Calculated properties

DFT (PBEsol) run on Al8P7As [F-43m] finished: formation energy per atom = -0.56 eV/atom
r2SCAN meta-GGA run on ScKF4 [P4/mmm] finished: cell volume per atom = 13.4 Å^3/atom; vs measured: ScKF4 (C2/m): volume = 16.71 Å³/atom (293 K, diffraction)
MACE-MPA-0 (machine-learned potential) run on MgSc2ZrN4 [I-42m] finished: single-crystal elastic constant C44 = 63.79 GPa, polycrystalline Poisson's ratio ν (Hill average) = 0.339, longitudinal acoustic velocity (polycrystalline average) = 7.098 km/s, S-wave velocity of the polycrystalline material = 3.505 km/s, Debye temperature from elastic constants = 477.7 K
PBE0 run on GeSi2 [I-4m2], +2.4% [001] uniaxial strain, lateral dimensions fixed finished: calculated bandgap energy = 1.69 eV
LMBJ run on InSbO3 [R3m] finished: calculated bandgap energy = 4.56 eV
HSE06 hybrid DFT run on AgSn2 [P63/mmc] finished: calculated bandgap energy = 0.00 eV
optB86b-vdW run on MoVIr2 [P4/mmm], constrained to the NbVIr2 lattice finished: density of states N(E) averaged over approximately EF ± 0.2 eV = 0.939 states/eV per atom, average vF = 4.095 10⁵ m/s
HSE06 hybrid DFT run on TlSe-type InGaSe2 [I4/mcm] finished: cell volume per atom = 26.2 Å^3/atom